{"formula": "Na₂SrPbS₄", "sg": "I4̄2m", "xc": "r2SCAN meta-GGA", "calculated band gap [eV]": 2.06}
{"formula": "cubic BaSnO₃", "sg": "Pm3̄m", "case": "(111) biaxial strain, ε = +1.5%", "xc": "DFT (PBE)", "calculated band gap [eV]": 0.15, "measured": "unstrained BaSnO3 (cubic perovskite, Pm-3m): band gap 3.17 eV (single crystal, 5 K, optical absorption)"}